{"formula": "monoclinic barium carbonate", "sg": "P21/m, #11", "xc": "DFT-LDA", "atomic volume [Å³ per atom]": 14.6, "experiment": "BaCO3 (Pnma): volume 15.23 Å³/atom (298 K, diffraction)"}
{"formula": "PbTiF6", "sg": "Fm-3m, #225", "case": "under uniaxial strain of +1.5% in the [001] direction", "xc": "DFT (PBEsol)", "atomic volume [Å³ per atom]": 20.3}
{"formula": "Mo4SnPb3O16", "sg": "R3, #146", "xc": "DFT (PBEsol)", "atomic volume [Å³ per atom]": 16.2}
{"formula": "Y3O", "sg": "P6322, #182", "xc": "r2SCAN meta-GGA", "atomic volume [Å³ per atom]": 23.4}